With r2SCAN+U, we obtain for InVO3 (space group C2) a formation energy of -2.20 eV per atom.
With r2SCAN+U, we obtain for NiY2SrO5 (space group P2_1/c) a formation energy of -3.13 eV per atom.
With hybrid DFT (HSE06), we obtain for Ba2Ni2O5 (space group R-3m) a formation energy of -1.77 eV per atom.
With r2SCAN+rVV10, we obtain for Mo2Cu2S5 (space group P312) a formation energy of -0.68 eV per atom.
Calculations on Ca2Pt2O5 (space group P21/c) with DFT (r2SCAN) yield a formation energy of -1.84 eV per atom.
Calculations on Ag5BiSeS3 (space group P21) with r2SCAN+rVV10 yield a formation energy of -0.17 eV per atom.
With DFT (r2SCAN), we obtain for Ga2YLaO6 (space group I4_1) a formation energy of -2.99 eV per atom.
With r2SCAN+U, we obtain for TaMnBaO5 (space group P-1) a formation energy of -2.93 eV per atom.
With r2SCAN+rVV10, we obtain for TlRb7Ge7SiTe12 (space group R3) a formation energy of -0.49 eV per atom.
With DFT-PBEsol, we obtain for Pa2SiC2 (space group I4/mmm) a formation energy of -0.45 eV per atom.
Calculations on Co2Sn13 (space group P-1) with DFT (r2SCAN) yield a formation energy of 0.13 eV per atom.
With DFT (r2SCAN), we obtain for Pd2Pt2In (space group C2/c) a formation energy of -0.35 eV per atom.
With r2SCAN+rVV10, we obtain for PNF2 (space group Cmc2_1) a formation energy of -1.96 eV per atom.
With DFT (r2SCAN), we obtain for Mg2Ag2SiO5 (space group Ibam) a formation energy of -2.15 eV per atom.
Calculations on NbLaSe4 (space group P2/c) with r2SCAN+rVV10 yield a formation energy of -1.41 eV per atom.
Calculations on FeSe2 (space group I-42d) with DFT (r2SCAN) yield a formation energy of -0.09 eV per atom. As measured, FeSe2 (Pnnm) has a formation enthalpy of -109 kJ/mol (give or take 0.052, at 298 K).
Calculations on SnFeMn (space group Cmcm) with DFT (r2SCAN) yield a formation energy of 0.10 eV per atom.
With DFT (r2SCAN), we obtain for VO5P (space group Cmcm) a formation energy of -2.36 eV per atom. In the lab, VO5P (phase not stated) shows a formation enthalpy of -1658.5 kJ/mol (298 K).
Calculations on K21Sm5Th3Sb16 (space group R3) with r2SCAN+rVV10 yield a formation energy of -0.72 eV per atom.
With DFT (r2SCAN), we obtain for ReCr2C (space group R-3m) a formation energy of 0.08 eV per atom.
With DFT (r2SCAN), we obtain for Zn3GeO5 (space group C2/m) a formation energy of -1.64 eV per atom.
With DFT (r2SCAN), we obtain for WTiN2 (space group P4/mmm) a formation energy of -0.90 eV per atom.
With DFT (r2SCAN), we obtain for WBaF8 (space group Pna2_1) a formation energy of -3.31 eV per atom.
Calculations on HfYLaSe5 (space group Pmc2_1) with r2SCAN+rVV10 yield a formation energy of -1.97 eV per atom.
With DFT-PBEsol, we obtain for Mn5Mo3Hf4 (space group P-6m2) a formation energy of -0.16 eV per atom.
With r2SCAN+rVV10, we obtain for Cu2NiWS6 (space group P21) a formation energy of -0.48 eV per atom.
Calculations on KMn2P2 (space group I4/mmm) with DFT (r2SCAN) yield a formation energy of -0.68 eV per atom.
With DFT (r2SCAN), we obtain for VAl2CuN4 (space group I-42m) a formation energy of -1.02 eV per atom.
Calculations on Ag3B2 (space group P2_1/c) with DFT (r2SCAN) yield a formation energy of 0.10 eV per atom.
With DFT (r2SCAN), we obtain for Ti3BO (space group Cmcm) a formation energy of -1.44 eV per atom.
Calculations on CsCN (space group R3m) with DFT (r2SCAN) yield a formation energy of -0.38 eV per atom. As measured, CsCN (Pm-3m) has a formation enthalpy of -27 kcal/mol, or -0.39 eV/atom (298 K).
Calculations on CeTiGe2 (space group P21/m) with DFT (r2SCAN) yield a formation energy of -0.72 eV per atom.